Calculated properties

H4MnNBr3 (P63) | PBEsol (remark: not the ground state) | highest spin magnetic moment among all atomic sites: 4.379 μ_B
Ca4Se3 (R-3m, rhombohedral) | optPBE-vdW | formation energy per atom: -1.78 eV per atom
MnFe2Cd (P4/mmm, tetragonal) | LDA (remark: doubtful) | formation energy per atom: 0.44 eV per atom
Sr3BiO6 (R-3, rhombohedral), +1% uniaxial deformation along [0001] | r2SCAN | total energy per atom referenced to zero strain: 0.350 meV per atom | axial stress under uniaxial loading (tensile positive): 0.905 GPa
ZrMo2SnSe8 (P2/m, monoclinic), 4 GPa | vdW-DF-cx | density of states within about 0.4 eV of the Fermi energy: 0.440 states/eV per atom
Au3Cd (I4/mmm, tetragonal) | BEEF-vdW | volume: 19.3 Å3/atom; vs experiment: Au3Cd (P4/mmm): volume 17.46 Å³/atom (diffraction)
Fe5Mn3 (I4/mmm, tetragonal) | r2SCAN | density of states within about 0.2 eV of the Fermi energy: 0.862 states/eV per atom | spin polarization P close to the Fermi level: -72.10 % | highest spin magnetic moment among all atomic sites: 3.587 μ_B
Pb3Sn2MgS6 (C2/m, monoclinic) | r2SCAN | volume: 24.8 Å3/atom
C7H4Cl2O (P21, monoclinic), ε_biax = -3% in the (001) plane | HSE06+D3 | electron effective mass: 3.40 m_e
ZrGe4SiN8 (I-4, tetragonal) | PBEsol | lowest zone-center optical phonon frequency (negative if imaginary): 46.35 cm^-1 | average electronic part of the relative permittivity: 6.130 | long-wavelength refractive index n_∞ averaged over polarisation directions: 2.476
BeZn3Se4 (P-43m, cubic), -1.5% uniaxial deformation along [001] | GLLB-SC | calculated smallest valence-to-conduction band gap at the same k-point: 3.007 eV
Pt5Ni (P4/mmm, tetragonal), nonmagnetic calculation | HISS | calculated band gap: 0.00 eV